{"formula": "Cd2Mn2SeTe3", "sg": "Cm", "xc": "SevenNet-0+D3(BJ) (machine-learned potential)", "bulk modulus B [GPa]": 45}
{"formula": "Al3NPAs", "sg": "Imm2, #44", "xc": "GGA-PBEsol", "bulk modulus B [GPa]": 102}
{"formula": "anti-La2O3-type Mg3Sb2", "xc": "GGA-PBEsol", "bulk modulus B [GPa]": 45, "experiment": "bulk modulus = 36.4 GPa (resonant ultrasound spectroscopy)"}
{"formula": "In3P2As", "sg": "Cc, #9", "xc": "PET-OMat-S+D3(BJ) (machine-learned potential)", "bulk modulus B [GPa]": 61}
{"formula": "La2MoO6", "sg": "P-31m, #162", "xc": "GGA-PBEsol", "bulk modulus B [GPa]": 160}
{"formula": "Ga2Al4PAs5", "sg": "P3m1, #156", "xc": "GGA-PBEsol", "bulk modulus B [GPa]": 74}
{"formula": "Sn3Si5", "sg": "Pm, #6", "xc": "PET-OMAD-S (machine-learned potential)", "bulk modulus B [GPa]": 64}
{"formula": "Y6InAlN8", "sg": "P-42m", "xc": "PET-OMAD-S (machine-learned potential)", "bulk modulus B [GPa]": 122}
{"formula": "AgNiCu2", "sg": "Cm, #8", "xc": "EAM (force field)", "bulk modulus B [GPa]": 113}
{"formula": "CrTaC2", "sg": "P4/mmm, #123", "xc": "r²SCAN", "bulk modulus B [GPa]": 288}
{"formula": "Sb2Te2S", "sg": "R3m", "xc": "PBE+D3(BJ)", "bulk modulus B [GPa]": 42}
{"formula": "Cs2NaYCl6", "sg": "Fm-3m, #225", "xc": "vdW-DF2", "bulk modulus B [GPa]": 24}
{"formula": "CaSi2", "sg": "P4_332, #212", "xc": "GGA-PBE", "bulk modulus B [GPa]": 63}
{"formula": "BaRu2Bi2", "sg": "I4/mmm", "xc": "MACE-MPA-0 (machine-learned potential)", "bulk modulus B [GPa]": 63}
{"formula": "CaAgAs", "sg": "P6_3/mmc, #194", "xc": "LDA", "bulk modulus B [GPa]": 68}
{"formula": "rock-salt BaS", "sg": "Fm-3m", "xc": "PBE+SOC", "bulk modulus B [GPa]": 43, "experiment": "bulk modulus = 55.1 GPa (high-pressure X-ray diffraction)"}
{"formula": "wurtzite BP", "xc": "GGA-PBEsol", "bulk modulus B [GPa]": 170, "experiment": "BP (F-43m): bulk modulus = 173 GPa"}
{"formula": "In2PSb", "sg": "R3m, #160", "xc": "GGA-PBEsol", "bulk modulus B [GPa]": 52}
{"formula": "CdSnPBi", "sg": "R3m, #160", "xc": "PET-OMAD-S (machine-learned potential)", "bulk modulus B [GPa]": 40}
{"formula": "Ga3Al2Sb3Bi2", "sg": "R3m, #160", "xc": "PET-OMat-S (machine-learned potential)", "bulk modulus B [GPa]": 40}
{"formula": "diamond cubic Si", "sg": "Fd-3m", "xc": "SCC-DFTB (tight binding)", "bulk modulus B [GPa]": 98, "experiment": "bulk modulus = 99 GPa (diamond)"}
{"formula": "Be", "sg": "P63/mmc", "xc": "PET-OMat-S (machine-learned potential)", "bulk modulus B [GPa]": 120, "experiment": "bulk modulus = 114.3 GPa (hexagonal, single crystal, 300 K, Reuss value from single-crystal elastic constants)"}
{"formula": "ZrSi7C8", "sg": "Pm, #6", "xc": "PET-OMAD-S (machine-learned potential)", "bulk modulus B [GPa]": 197}
{"formula": "KGaF4", "sg": "I-4m2", "xc": "LDA", "bulk modulus B [GPa]": 38}
{"formula": "WAs", "sg": "I4_1md, #109", "xc": "MACE-MPA-0 (machine-learned potential)", "bulk modulus B [GPa]": 206}
{"formula": "CuAu-I-type Ga2SbAs", "xc": "SevenNet-0 (machine-learned potential)", "bulk modulus B [GPa]": 46}
{"formula": "ZrSn3S3Se5", "sg": "Pm, #6", "xc": "PET-OMat-S+D3(BJ) (machine-learned potential)", "bulk modulus B [GPa]": 35}
{"formula": "GaInSb2", "sg": "P3m1, #156", "xc": "LDA", "bulk modulus B [GPa]": 50}
{"formula": "ThPtSn", "sg": "F-43m, #216", "xc": "AM05", "bulk modulus B [GPa]": 120}
{"formula": "TiCuAl", "sg": "I4mm, #107", "case": "at the lattice parameters of NiCuAl", "xc": "PET-OMat-S (machine-learned potential)", "bulk modulus B [GPa]": 259}
{"formula": "NbMo3S7Se", "sg": "Pm, #6", "xc": "GFN1-xTB (tight binding)", "remark": "doubtful: it relaxed to a cell whose proportions differ from the given one's by over 8%", "bulk modulus B [GPa]": 51}
{"formula": "InGa2AlSb4", "sg": "Cm, #8", "xc": "MACE-MPA-0 (machine-learned potential)", "bulk modulus B [GPa]": 47}